Computed values

[BEEF-vdW] VS in Pnma: mean atomic volume = 13.9 A^3/atom [measured: volume 14.11 Å³/atom (diffraction)]
[r2SCAN meta-GGA] hexagonal Cu3Pt4 in P63/mmc: mean atomic volume = 13.9 A^3/atom
[r2SCAN meta-GGA] SrAuO2 in C2/m: mean atomic volume = 15.8 A^3/atom
[r2SCAN+U+rVV10] monoclinic MoV2NiO9 in C2/m: mean atomic volume = 11.5 A^3/atom